{"compound": "kesterite-type Ag₂ZnGeS₄", "method": "r²SCAN", "electronic dielectric permittivity ε_el (r2SCAN meta-GGA)": 6.51}
{"compound": "orthorhombic Ni1 Si1 Ta1", "space_group": "Pnma", "method": "r2SCAN+rVV10", "bulk modulus B_0 [GPa]": 243}
{"compound": "La3AlS6", "space_group": "Cmc21", "system": "(110) surface", "method": "r²SCAN", "specific surface energy [J/m2]": 0.57}
{"compound": "monoclinic Al2 Br8 Cd1", "space_group": "Pc", "method": "a hybrid's calculation of manganese's light (HSE06 ΔSCF on r2SCAN+U's structure, scaled to measurement)", "Mn²⁺ photoluminescence (PL) energy [eV]": 2.08}